[DFT-r2SCAN] Mg4RhAg (P4/mmm): average volume per atom = 18 Å³ per atom
[DFT-PBEsol] Ba2Ta2O7 (Imma), under +2.4% shear between [001] and [010]: computed electronic band gap = 3.0 eV
[OFR2] MgNiO2 (I41/amd), biaxial ε∥ = +2%, (001) plane (remark: not the ground state): highest spin moment of any atom = 1.619 μB
[DFT-HSE06] LuScSe2 (R3m): lowest zone-center optical phonon frequency (negative if imaginary) = 124.6 1/cm
[PBEsol+DMFT] MnCo3Ga4 (P4/mmm), uniaxial [001] strain of +2%: largest long-lived d-shell local moment in the paramagnetic state = 2.682 μB, maximum equal-time d-shell moment = 3.073 μB
[DFT-r2SCAN] Al3As2Sb (P3m1): formation energy = -0.5 eV atom⁻¹
[PET-OMAD-S (machine-learned potential)] In4N2AsSb (Pmm2): formation energy = 0.2 eV atom⁻¹
[DFT-r2SCAN] tungsten digermanide (I4/mmm), biaxial ε∥ = -2%, (001) plane: out-of-plane strain ε⊥ for the (001) orientation = 1.036 %
[HISS+SOC] Ga2BiSbO8 (Immm): average volume per atom = 11 Å³ per atom
[vdW-DF-C09] Fe2Pt2Al (C2/m) (remark: doubtful: it includes the strain energy of another functional's geometry): formation energy = -0.4 eV atom⁻¹
[RS-DDH] tetragonal scheelite bismuth vanadate, +2% axial strain along [001] at fixed cross-section: computed electronic band gap = 3.5 eV
[DFT-PBEsol] TaPd (P4/nmm): formation energy = -0.4 eV atom⁻¹
[optPBE-vdW] Y3FeNi2 (P4/mmm): formation energy = -0.3 eV atom⁻¹
[MACE-MPA-0 (machine-learned potential)] VMo3Ru4 (P-6m2): c44 = 46.04 GPa, Poisson's ratio (Hill) = 0.382, longitudinal wave speed cL in a polycrystal = 5.666 km s⁻¹, transverse acoustic velocity vT in polycrystalline form = 2.476 km s⁻¹, Debye temperature from elastic constants = 340.9 K
[MACE-MPA-0 (machine-learned potential)] Pd9InSb2 (P-3m1): formation energy = -0.4 eV atom⁻¹
[DFT-PBEsol] Ag3AuSe2 (R32): average volume per atom = 25 Å³ per atom [experiment: Ag3AuSe2 (I4132): volume 20.62 Å³/atom (diffraction)]
[DFT-HSE06] Ba4CuZn (P4/mmm): formation energy = 0.0 eV atom⁻¹
[DD-RSH-CAM] AlB2N2P (I-4m2), uniaxial [001] strain of +1.5%: computed electronic band gap = 2.3 eV
[DFT-HSE06] Cs2RbTlPd2S4 (Cm): average distance d_avg from Rb to the 17 nearest atoms = 3.894 Å, average distance d_avg from Tl to the 17 nearest atoms = 3.877 Å
[DFT-r2SCAN] Ba8SbAs3 (Amm2): average distance d_avg from Sb to the 9 nearest atoms = 3.636 Å
[DFT-r2SCAN] Ti4Mn (I4/m), lattice parameters set to Ti4Mo values: lowest zone-center optical phonon frequency (negative if imaginary) = 45.26 1/cm
[TM] AgTaCu2 (P-6m2): average volume per atom = 15 Å³ per atom
[DFT-HSE06] HfGaSi (Imma): formation energy = -0.2 eV atom⁻¹
[DFT-PBEsol] Na3InCl6 (R-3): static k value = 7
[revM06] GaAlB2P4 (Amm2), biaxial ε∥ = -1%, (001) plane: computed electronic band gap = 2.5 eV
[DFT-HSE06] Ti2Se (P63/mmc), lattice parameters set to Ti2S values: electronic DOS in a window of about ±0.2 eV centered on the Fermi energy = 0.357 states/eV per atom
[PET-OMat-S+D3(BJ) (machine-learned potential)] 2H-ScCuO2 (P63/mmc): average volume per atom = 13 Å³ per atom [experiment: volume 12.78 Å³/atom (11 K, diffraction)]
[DFT-HSE06] Sr2CdSi (Amm2), lattice parameters set to Sr2InSi values: electronic DOS in a window of about ±0.2 eV centered on the Fermi energy = 0.480 states/eV per atom, avg. Fermi velocity vF = 2.966 10⁵ m/s
[HSE06+D3(BJ)] ErSBr (Pmmn): reciprocal of the direction-averaged inverse hole effective mass = 0.447 m₀, highest spin moment of any atom = 2.992 μB
[DFT-PBEsol] HfNbCu (P4/nmm): incompressibility = 150 GPa
[SevenNet-l3i5 (machine-learned potential)] Al2BP3 (P3m1), biaxial ε∥ = -1.5%, (0001) plane: strain energy per atom = 3.734 meV atom⁻¹, half-trace of the in-plane stress tensor (compression negative) = -2.376 GPa
[DFT-PBEsol] rhombohedral lanthanum ferrite, 5 GPa: magnetic moment = 0.5 μB/atom [experiment: LaFeO3 (orthorhombic perovskite, Pnma) at ambient pressure: saturation moment per atom 0.0088 μB (single crystal, in a saturating field, weak ferromagnetic moment of canted antiferromagnet, bulk)]